## cubic perovskite SnPbO3
DFT (LDA) results
calculated direct band gap: 2.872 eV
experimental value: SnPbO3 (Fd-3m): band gap = 2.8 eV (powder, UV-vis diffuse reflectance)

## cubic ZrPbO3 (space group Pm-3m, cubic), with the lattice vectors of PbTiO3
MACE-MPA-0 (machine-learned potential) results
bulk modulus B0: 301 GPa
experimental value: unstrained ZrPbO3 (orthorhombic perovskite, Pbam): bulk modulus = 154 GPa

## VSnS3Se (space group P3m1)
r2SCAN+rVV10 results
magnetic moment per atom: 0.18 μ_B/atom

## lonsdaleite Si, ε_biax = +1.5% in the (0001) plane
MACE-MPA-0 (machine-learned potential) results
cell volume per atom: 21.1 Å3/atom
experimental value: unstrained Si (Fd-3m): volume = 20.02 Å³/atom (diffraction)

## trigonal PbSi5C3Ge3 (space group P3m1, trigonal)
revTPSS results
mean density of states in a window of roughly ±0.4 eV centred on EF: 0.130 states/eV per atom

## rhombohedral GeSiCSn (space group R3m, rhombohedral), +2% axial strain in the [0001] direction
DFT-PBEsol results
cell volume per atom: 18.6 Å3/atom

## tetragonal PtMnFe6 (space group P4/mmm, tetragonal)
DFT-PBEsol results
calculated band gap: 0.00 eV

## CoNiO2 (space group P2/m), +2.4% biaxial strain in the (100) plane
AM05 results
max. atomic spin moment ms: 2.372 Bohr magnetons

## Al2TeS (space group Fmmm)
r2SCAN+rVV10 results
mean density of states in a window of roughly ±0.2 eV centred on EF: 0.103 states/eV per atom

## tetragonal AlCuCoTi (space group P4mm, tetragonal)
DFT-PBEsol results
ΔHf: -0.37 eV per atom

## triclinic TiZnLi2H8 (space group P-1, triclinic)
PET-OMat-S (machine-learned potential) results
remark: doubtful: it relaxed to a cell whose proportions differ from the given one's by over 8%; without LO-TO splitting
top zone-centre optical mode: 1827 1/cm

## orthorhombic NbScGe2 (space group Pmn21, orthorhombic)
MACE-MPA-0 (machine-learned potential) results
cell volume per atom: 17.7 Å3/atom